Simulation summary

| Compound | Symmetry | Functional | Formation energy [eV per atom] | lab value |
|---|---|---|---|---|
| TiIn<sub>3</sub> | I4/mmm, tetragonal | r²SCAN | -0.13 | - |
| L12 Ni<sub>3</sub>Al | - | r²SCAN | -0.42 | formation enthalpy = -160 kJ/mol (give or take 0.017, at room temperature, by solution calorimetry) |